La2NiVO6 (P21/c) was studied in r²SCAN, where its cell volume per atom equals 11.9 Å³ per atom.
Within r²SCAN+U, monoclinic Co1 H1 Mn1 O4 (#7) is found to have a cell volume per atom of 7.9 Å³ per atom.
rhombohedral Ag1 Mg1 Sn1 (#166) was studied in r²SCAN, where its cell volume per atom equals 23.3 Å³ per atom.
Within r²SCAN, tetragonal Ag4 Cu1 Mg4 Na1 (#83) is found to have a cell volume per atom of 18.2 Å³ per atom.
Within r²SCAN+rVV10, orthorhombic Hf2 O6 Pb1 Sr1 (#44) is found to have a cell volume per atom of 13.7 Å³ per atom.
orthorhombic F14 K4 O8 V13 (#65) was studied in r²SCAN+U, where its cell volume per atom equals 12.6 Å³ per atom.
monoclinic Br2 P4 S3 (#5) was studied in r²SCAN+D4, where its cell volume per atom equals 29.1 Å³ per atom.
cubic Al1 F6 Gd1 (#225) was studied in PBE, where its cell volume per atom equals 16.7 Å³ per atom.
Within r²SCAN+rVV10, hexagonal Ca1 Sn1 Zn1 (#186) is found to have a cell volume per atom of 23.2 Å³ per atom. Measurements on it find a volume of 23.86 Å³/atom (diffraction).
SiOBr2 (I-4) was studied in r²SCAN, where its cell volume per atom equals 31.4 Å³ per atom.
orthorhombic Ca2 F7 Y1 (#71) was studied in r²SCAN, where its cell volume per atom equals 12.4 Å³ per atom.
Within r²SCAN+rVV10, FeO (Pnma) is found to have a cell volume per atom of 9.4 Å³ per atom. Experimentally, FeO (R-3m) has a volume of 10.05 Å³/atom (10 K, diffraction).
Within r²SCAN+rVV10, orthorhombic Br4 Cs2 I2 Sn1 (#44) is found to have a cell volume per atom of 38.1 Å³ per atom.
triclinic Ag1 B1 K2 S3 (#2) was studied in r²SCAN+rVV10, where its cell volume per atom equals 24.6 Å³ per atom.
tetragonal Ga2 Ir1 Ru1 Y1 (#129) (no spin) was studied in PBE, where its cell volume per atom equals 18.2 Å³ per atom.
tetragonal F3 Fe1 Ni1 O1 (#113) was studied in r²SCAN+U, where its cell volume per atom equals 11.0 Å³ per atom.
Within r²SCAN, hexagonal Co2 Ni1 Y1 Zn2 (#191) is found to have a cell volume per atom of 14.8 Å³ per atom.
Within r²SCAN+rVV10, CsUS3 (R-3) is found to have a cell volume per atom of 33.4 Å³ per atom.
Within r²SCAN, tetragonal Fe1 Ni1 Si2 U1 (#129) is found to have a cell volume per atom of 14.7 Å³ per atom.
Within PBE0, SrCaHf2O6 (R3) is found to have a cell volume per atom of 13.4 Å³ per atom.
Within r²SCAN, hexagonal Y3CHSe2 (#194) is found to have a cell volume per atom of 18.7 Å³ per atom.
Within r²SCAN, lutetium cobaltite perovskite (#62) is found to have a cell volume per atom of 9.9 Å³ per atom. Measurements on it find a volume of 10.01 Å³/atom (diffraction).
triclinic PdCl2 (palladium dichloride) (#2) was studied in r²SCAN+rVV10, where its cell volume per atom equals 22.5 Å³ per atom. In experiments on PdCl2 (Pnnm), the volume is 23.33 Å³/atom (diffraction).
trigonal Li3 O3 Sc1 (#162) was studied in r²SCAN, where its cell volume per atom equals 9.5 Å³ per atom.
Within r²SCAN+U, triclinic Mn2 O6 Rh1 Ti1 (#1) is found to have a cell volume per atom of 10.7 Å³ per atom.
Within r²SCAN+rVV10, LaBiOSe2 (P4/nmm) is found to have a cell volume per atom of 24.9 Å³ per atom.
orthorhombic Al1 Pd2 Sr2 (#43) was studied in PBE, where its cell volume per atom equals 25.1 Å³ per atom. Measurements on Al1 Pd2 Sr2 (Fdd2) find a volume of 24.52 Å³/atom (293 K, diffraction).
cubic BiFeO3 (BFO) (#199) was studied in r²SCAN+U, where its cell volume per atom equals 15.0 Å³ per atom. Experiment gives BiFeO3 (R3c) a volume of 12.40 Å³/atom (10 K, diffraction).
orthorhombic NaFeF3 (sodium iron trifluoride) (#63) was studied in r²SCAN+rVV10, where its cell volume per atom equals 11.4 Å³ per atom. Measurements on it find a volume of 11.95 Å³/atom (300 K, diffraction).
monoclinic Ba3Cr2O8 (barium chromate(V)) (#5) was studied in r²SCAN, where its cell volume per atom equals 15.7 Å³ per atom. In the lab, Ba3Cr2O8 (R-3m) shows a volume of 15.74 Å³/atom (diffraction).
Within PBE, monoclinic Ce1 O6 Ti2 (#12) is found to have a cell volume per atom of 12.7 Å³ per atom. Experiment gives Ce1 O6 Ti2 (C2/c) a volume of 12.28 Å³/atom (diffraction).
monoclinic Mg1 O4 Rb1 Ta1 (#11) was studied in HSE06, where its cell volume per atom equals 15.6 Å³ per atom.